Simulation summary

Calculations on RhCo3Ni2Pt6 (I4/mmm) with r2SCAN (remark: doubtful) yield a C44 of 126.1 GPa, a VRH Poisson's ratio of 0.298, a longitudinal sound speed in the polycrystalline material of 4.845 km/s, an aggregate shear-wave velocity VS of 2.600 km/s and a Debye temperature from elastic wave velocities of 362.5 K.
Calculations on C14H14N4O6 (P-1) (-1.5% strain applied along the [100] axis) with r²SCAN+rVV10 yield an average volume per atom of 8.5 Å³ per atom. As measured, unstrained C14H14N4O6 (P-1) has a volume of 8.87 Å³/atom (100 K, diffraction).
Calculations on Ag2HgSnS2Te2 (Aem2) with PET-OMat-S (machine-learned potential) yield an average volume per atom of 29.9 Å³ per atom.
With PBEsol+DMFT, we obtain for Cs2NiRhS4 (P2/c) (-3% strain applied along the [010] axis) a max. long-lived d moment (PM state) of 0.657 μ_B, a max. instantaneous d moment of 1.218 μ_B and a quasiparticle mass enhancement 1/Z of 1.845.
With r2SCAN, we obtain for InGa3Al4N2As6 (Cm) a calculated energy gap of 0.45 eV.
With rigid-ion Morse (force field), we obtain for Ge2SnSiO8 (Pmmm) (+1% strain applied along the [001] axis) an average volume per atom of 9.8 Å³ per atom.
With DD-RSH-CAM, we obtain for CaHfN2 (P4/nmm) a calculated smallest direct gap of 3.118 eV.
With HSE06, we obtain for Pb3CdTe4 (R-3m) (+2.4% equibiaxial strain in (0001)) an average volume per atom of 33.6 Å³ per atom.
With SCAN+rVV10, we obtain for PbGe4SiN8 (I-4) an average volume per atom of 11.8 Å³ per atom.
Calculations on Fe3Pd2Ni (Imma) (-0.8% equibiaxial strain in (001)) with PBEsol yield a magnetic moment of 1.62 μ_B/atom.
Calculations on Cd3Mg3SSe5 (P3m1) with WC yield a hole effective mass (harmonic mean over directions) of 0.377 m₀.
Calculations on Ga2BNAs2 (P3m1) with vdW-DF2 yield an average volume per atom of 17.6 Å³ per atom.
Calculations on Cr2N (I41/amd) with r2SCAN yield a density of states N(E) averaged over approximately EF ± 0.2 eV of 0.974 states/eV per atom and an energy difference ΔE with respect to the P-31m phase of 67.39 meV atom⁻¹.
Calculations on Zr4Nb5 (P-3m1) with PET-MAD-S 1.6 (machine-learned potential) (remark: doubtful: it relaxed to a cell whose proportions differ from the given one's by over 8%) yield an average volume per atom of 20.3 Å³ per atom.
With evGW0@r²SCAN, we obtain for Ba2Bi2O7 (C2/m) (-2.4% equibiaxial strain in (010)) a calculated energy gap of 3.25 eV.
With PET-OMat-S (machine-learned potential), we obtain for Hg3HfSe2Br6 (P21/c) an average volume per atom of 33.3 Å³ per atom.
With AM05, we obtain for Mn2CoSn3 (Cmmm) a calculated energy gap of 0.00 eV.
With r²SCAN+D3(BJ), we obtain for Ga2Al3B3As8 (P-6m2) an average volume per atom of 21.8 Å³ per atom.
Calculations on δ-Al3Ni2 (P-3m1) (strained +1.5% in shear between [1-100] and [11-20]) with r²SCAN-L yield a density of states N(E) averaged over approximately EF ± 0.2 eV of 0.253 states/eV per atom.
Calculations on Sc2CoIn (P4/mmm) with PBEsol+SOC (remark: doubtful) yield a magnetic moment of 0.16 μ_B/atom.
Calculations on RuIr (P-3m1) (-3% biaxial strain in the (0001) plane, other dimensions held) with WC (remark: doubtful: the average over energy may be far from the value at the Fermi level itself, and can even change the other way) yield a density of states N(E) averaged over approximately EF ± 0.2 eV of 0.845 states/eV per atom.
Calculations on MgCdZnHgTe4 (Pmm2) (+1% strain applied along the [010] axis) with r2SCAN yield an a-axis lattice constant of 4.530 Å, a cell parameter along the b axis of 4.588 Å, a length of lattice vector c of 12.82 Å, a theoretical density of 5.692 g/cm³, an average nearest-neighbor distance of 2.767 Å and a shortest Te nearest-neighbour distance of 2.681 Å.
Calculations on FeCo3Pd (P21/m) with r2SCAN yield a magnetic moment of 1.76 μ_B/atom.
With PBEsol, we obtain for CaAg6Ge2 (P4/mmm) (-2% equibiaxial strain in (001)) an average volume per atom of 18.2 Å³ per atom.